DFT results

According to r2SCAN+rVV10, Cs3TaTe4 (space group Pnma) (temperature: 300) has a lattice thermal conductivity along [001] at 300 K obtained by solving the BTE with r2SCAN force constants of 0.16 W/mK.
At the r²SCAN level, Co$_{2}$Al$_{9}$ intermetallic (space group P2$_{1}$/c, monoclinic) shows an atomic volume of 15 Å³ per atom.
At the r²SCAN level, a SrWON$_{2}$(011) slab (space group Pna2$_{1}$, orthorhombic) (remark: may be polar) shows a surface formation energy of 2.8 J/m².
At the r²SCAN level, barium magnesium telluride (BaMg$_{2}$Te$_{3}$) (space group Cmcm, orthorhombic) shows a magnetization M of 0.0 Bohr magnetons per atom.
According to r²SCAN, holmium nickel carbide (HoNiC$_{2}$) (space group Amm2, orthorhombic) has an atomic volume of 12 Å³ per atom. Measurements on HoNiC2 (Amm2) find a volume of 11.90 Å³/atom (diffraction).
At the HSE06 level, gallium selenide (GaSe$_{2}$) (space group Pnnm, orthorhombic) shows a calculated E$_{g}$ (direct) of 0.57 eV and a calculated E$_{g}$^SOC of 0.46 eV.
According to r²SCAN, Na2LiMgB6C6 (space group Cm) has a mass density of 2.30 g/cm³, a signed distance to the hull of all other phases (positive above) of 48 meV atom⁻¹, a cohesive energy of 5.70 eV/atom and a density of states at the Fermi level of 0.22 per eV per atom.
According to HSEsol, BeHgSi2As4 (space group I-4) (remark: without LO-TO splitting) has a highest phonon wavenumber at q = 0 (without LO–TO splitting) of 494 cm^-1.